DFT results

With DFT-PBEsol, we obtain for monoclinic GeSi<sub>2</sub>N<sub>4</sub> (Pm) (-0.8% [100] uniaxial strain) a longest N bond length in the first coordination shell of 1.834 angstrom.

With PET-OMAD-S (machine-learned potential), we obtain for hexagonal Ti<sub>4</sub>CdAlC<sub>2</sub> (P-6m2) ((10-10) biaxial strain, ε<sub>∥</sub> = +1.6%, ε<sub>⊥</sub> = 0) a strain-induced change in total energy of 6.176 meV atom⁻¹ and a direction-averaged in-plane stress σ<sub>ip</sub> (positive for tension) of 4.226 GPa.

With DFT-PBE, we obtain for monoclinic ordered Hf<sub>0.5</sub>Zr<sub>0.5</sub>O<sub>2</sub> (P2<sub>1</sub>/c) a computed direct band gap of 3.665 eV.

With PET-OMat-S (machine-learned potential), we obtain for monoclinic ordered Ta<sub>0.25</sub>Nb<sub>0.75</sub>C (C2/m) a bulk modulus K of 292 GPa.

With PBE+D3(BJ), we obtain for orthorhombic palladium disulfide (Pbca) an average DOS within approximately ±0.4 eV of the Fermi level of 0.197 states/eV per atom.

With DFT-PBE, we obtain for tetragonal EuPd<sub>2</sub>Ge<sub>2</sub> (P4/nmm) ((110) biaxial strain, ε<sub>∥</sub> = +1.5%, ε<sub>⊥</sub> = 0) a mean nearest-neighbour (NN) spacing of 2.710 angstrom, a shortest bond length from Eu to its first coordination sphere of 3.318 angstrom and a longest Eu bond length in the first coordination shell of 3.438 angstrom.

With DFT (LDA), we obtain for monoclinic ordered Ge<sub>0.25</sub>Si<sub>0.75</sub> (Cm) (remark: doubtful: it includes the strain energy of another functional's geometry) a formation energy from the elements of 0.01 eV/atom.

Calculations on rhombohedral In<sub>3</sub>GaYN<sub>5</sub> (R3m) with BLYP yield a CBM effective mass of 0.08 m_0.

With HSE06@PBE, we obtain for GeSi3O8 (C2/m) (+1% biaxial strain in the (100) plane, other dimensions held) a computed electronic band gap of 5.23 eV.

Calculations on trigonal BaSr<sub>2</sub>Ti<sub>3</sub>O<sub>9</sub> (P-3m1) ((0001)-plane biaxial strain: +1%) with mBJ yield a computed electronic band gap of 2.67 eV.

With rVV10, we obtain for trigonal ordered Ge<sub>1.5</sub>Si<sub>0.5</sub>C (P3m1) (at 1 GPa) a relative volume change of -1.827 %.

In the lab, Y2AlSi2 (Immm) shows a volume of 20.17 Å³/atom (diffraction). With DFT-r2SCAN, we obtain for orthorhombic Y<sub>2</sub>AlSi<sub>2</sub> (Immm) a volume of 20.3 Å³/atom.